HfTi2SiO8 in Pmmm, orthorhombic | SevenNet-l3i5 (machine-learned potential) (remark: without LO-TO splitting) | highest optical phonon frequency at Γ: 863 cm^-1
Al2SeS, ultrathin sheet | DFT-LDA (remark: without LO-TO splitting) | highest optical phonon frequency at Γ: 490 cm^-1
ZrSe2, ultrathin sheet | r2SCAN meta-GGA | electron affinity (EA): 5.2 eV
L12 Ag3Mg in Pm-3m, cubic | PET-OMat-S (machine-learned potential) | polycrystalline longitudinal sound velocity: 3.688 km/s | v_t (polycrystal): 1.797 km/s | Debye temperature (elastic): 229.6 K
Li2AgAl3O6 in C2/m | SevenNet-l3i5 (machine-learned potential) | formation energy per atom: -2.3 eV/atom
TaWSe4 in Pmmn, orthorhombic | PBE+D3(BJ) | volume per atom: 21 Å³ per atom
Cd7HgS8 in Cm, monoclinic, +2% biaxial strain parallel to (010) | HSE06@PBE | theoretical E_g: 1.7 eV
double perovskite Ba2NiWO6 | MACE-MPA-0 (machine-learned potential) | volume per atom: 14 Å³ per atom [observed: volume = 13.11 Å³/atom (diffraction)]
MgZnS2 in P-4m2 | HSE06@PBE | theoretical E_g: 3.6 eV
PtNiCu2 in R3m, rhombohedral | SevenNet-l3i5 (machine-learned potential) | formation energy per atom: 0.0 eV/atom
BeCr3Al9 in P63/mmc, hexagonal | DFT (PBE) | formation energy per atom: -0.1 eV/atom
MnS in P63/mmc, hexagonal | r2SCAN+rVV10 | largest atomic spin magnetic moment: 4.220 μ_B [observed: MnS (α, Fm-3m): ordered moment = 5 μB (for Mn, low temperature, neutron diffraction)]
RuNiSi2 in P21, monoclinic, under uniaxial strain of -1.6% in the [001] direction | MACE-MPA-0+D3(BJ) (machine-learned potential) | strain energy per atom: 2.225 meV per atom | stress along the uniaxial loading direction (positive for tension): -3.844 GPa
LaRu3Si2 in P6/mmm, hexagonal, initial space group P63/m | DFT (PBE) | density of states N(E) averaged over approximately E_F ± 0.4 eV: 0.850 states/eV per atom
TiVO4 in P-421m, -3% uniaxial strain along [110] | DFT (PBEsol) | magnetic moment: 0.2 μB per atom
ZrWN2 in P4/mmm, tetragonal | AM05 | density of states N(E) averaged over approximately E_F ± 0.2 eV: 0.507 states/eV per atom | average electron speed at the Fermi level: 6.205 10⁵ m/s